Mg5Te4S (space group I-4), temperature: 300 | Boltzmann equation in PET-MAD, on a structure that the potential relaxed and DFT didn't | mean lattice thermal conductivity at 300 K by the Boltzmann equation in a learned potential: 9.61 W/(m K) | lattice thermal conductivity in its best direction at 300 K by the Boltzmann equation in a learned potential: 9.94 W/(m K) | lattice thermal conductivity in its worst direction at 300 K by the Boltzmann equation in a learned potential: 8.95 W/(m K) | ratio of the best direction's lattice thermal conductivity to the worst's at 300 K by the Boltzmann equation in a learned potential: 1.11 | mean lattice thermal conductivity with one isotope of each element at 300 K by the Boltzmann equation in a learned potential: 9.99 W/(m K) | mean width of the phonons, as a share of their frequency, at 300 K by the Boltzmann equation in a learned potential: 0.80 %
cubic potassium zinc fluoride (KZnF<sub>3</sub>) (space group Pm-3m), temperature: 300 | Boltzmann equation in PET-MAD, on a structure that the potential relaxed and DFT didn't | mean lattice thermal conductivity at 300 K by the Boltzmann equation in a learned potential: 3.46 W/(m K) | lattice thermal conductivity in its best direction at 300 K by the Boltzmann equation in a learned potential: 3.46 W/(m K) | lattice thermal conductivity in its worst direction at 300 K by the Boltzmann equation in a learned potential: 3.46 W/(m K) | ratio of the best direction's lattice thermal conductivity to the worst's at 300 K by the Boltzmann equation in a learned potential: 1.00 | mean lattice thermal conductivity with one isotope of each element at 300 K by the Boltzmann equation in a learned potential: 3.47 W/(m K) | mean width of the phonons, as a share of their frequency, at 300 K by the Boltzmann equation in a learned potential: 6.00 % [measured: thermal conductivity 5.5 W/(m K) (295 K)]
tetragonal Ga<sub>2</sub>BiS<sub>4</sub> (space group P4/nnc), temperature: 300 | Boltzmann equation in PET-MAD, on a structure that the potential relaxed and DFT didn't | mean lattice thermal conductivity at 300 K by the Boltzmann equation in a learned potential: 4.08 W/(m K) | mean lattice thermal conductivity with one isotope of each element at 300 K by the Boltzmann equation in a learned potential: 4.15 W/(m K) | mean width of the phonons, as a share of their frequency, at 300 K by the Boltzmann equation in a learned potential: 1.91 % | share of the lattice thermal conductivity that is tunnelling between modes at 300 K by the Boltzmann equation in a learned potential: 4.60 % | share of the heat-carrying phonons' scattering that is by four-phonon collisions at 300 K by the Boltzmann equation in a learned potential: 8.7 % | free path beyond which half of the heat is carried at 300 K by the Boltzmann equation in a learned potential: 46.8 nm
rhombohedral BiGdTe<sub>3</sub> (space group R3m), temperature: 300 | Boltzmann equation in PET-OMat, on a structure that the potential relaxed and DFT didn't (remark: without scattering by spins) | mean lattice thermal conductivity at 300 K by the Boltzmann equation in a learned potential: 1.67 W/(m K) | lattice thermal conductivity in its best direction at 300 K by the Boltzmann equation in a learned potential: 2.26 W/(m K) | lattice thermal conductivity in its worst direction at 300 K by the Boltzmann equation in a learned potential: 0.48 W/(m K) | ratio of the best direction's lattice thermal conductivity to the worst's at 300 K by the Boltzmann equation in a learned potential: 4.67 | mean lattice thermal conductivity with one isotope of each element at 300 K by the Boltzmann equation in a learned potential: 1.68 W/(m K) | lattice thermal conductivity along a at 300 K by the Boltzmann equation in a learned potential: 2.26 W/(m K)
hausmannite (manganese(II,III) oxide), temperature: 300 | Boltzmann equation in PET-OMat, on a structure that the potential relaxed and DFT didn't (remark: without scattering by spins) | mean lattice thermal conductivity at 300 K by the Boltzmann equation in a learned potential: 12.05 W/(m K) | lattice thermal conductivity in its best direction at 300 K by the Boltzmann equation in a learned potential: 14.29 W/(m K) | lattice thermal conductivity in its worst direction at 300 K by the Boltzmann equation in a learned potential: 7.56 W/(m K) | ratio of the best direction's lattice thermal conductivity to the worst's at 300 K by the Boltzmann equation in a learned potential: 1.89 | mean lattice thermal conductivity with one isotope of each element at 300 K by the Boltzmann equation in a learned potential: 12.06 W/(m K) | lattice thermal conductivity along a at 300 K by the Boltzmann equation in a learned potential: 14.29 W/(m K) [measured: thermal conductivity 7.23 W/(m K) (ceramic, 310.9 K, bulk density 4.21 g/cm3)]
monoclinic HgTlO (space group C2/m), temperature: 300 | Boltzmann equation in PET-OMAD, on a structure that the potential relaxed and DFT didn't | mean lattice thermal conductivity at 300 K by the Boltzmann equation in a learned potential: 1.34 W/(m K) | lattice thermal conductivity in its best direction at 300 K by the Boltzmann equation in a learned potential: 2.48 W/(m K) | lattice thermal conductivity in its worst direction at 300 K by the Boltzmann equation in a learned potential: 0.56 W/(m K) | ratio of the best direction's lattice thermal conductivity to the worst's at 300 K by the Boltzmann equation in a learned potential: 4.43 | mean lattice thermal conductivity with one isotope of each element at 300 K by the Boltzmann equation in a learned potential: 1.35 W/(m K) | mean width of the phonons, as a share of their frequency, at 300 K by the Boltzmann equation in a learned potential: 4.80 %
AgCoF6 (space group P-1), temperature: 300 | Boltzmann equation in PET-OMat, on a structure that the potential relaxed and DFT didn't (remark: without scattering by spins) | mean lattice thermal conductivity at 300 K by the Boltzmann equation in a learned potential: 2.71 W/(m K) | lattice thermal conductivity in its best direction at 300 K by the Boltzmann equation in a learned potential: 4.03 W/(m K) | lattice thermal conductivity in its worst direction at 300 K by the Boltzmann equation in a learned potential: 1.10 W/(m K) | ratio of the best direction's lattice thermal conductivity to the worst's at 300 K by the Boltzmann equation in a learned potential: 3.65 | mean lattice thermal conductivity with one isotope of each element at 300 K by the Boltzmann equation in a learned potential: 2.71 W/(m K) | lattice thermal conductivity along a at 300 K by the Boltzmann equation in a learned potential: 3.00 W/(m K)
tetragonal Ga<sub>3</sub>AgAs<sub>2</sub>Se<sub>2</sub> (space group P-4m2), temperature: 300, grain: 20 | Boltzmann equation in PET-MAD, on a structure that the potential relaxed and DFT didn't | mean lattice thermal conductivity at 300 K by the Boltzmann equation in a learned potential: 2.85 W/(m K) | mean lattice thermal conductivity with one isotope of each element at 300 K by the Boltzmann equation in a learned potential: 2.88 W/(m K) | mean width of the phonons, as a share of their frequency, at 300 K by the Boltzmann equation in a learned potential: 2.17 % | share of the lattice thermal conductivity that is tunnelling between modes at 300 K by the Boltzmann equation in a learned potential: 3.86 % | share of the heat-carrying phonons' scattering that is by four-phonon collisions at 300 K by the Boltzmann equation in a learned potential: 19.2 % | free path beyond which half of the heat is carried at 300 K by the Boltzmann equation in a learned potential: 16.6 nm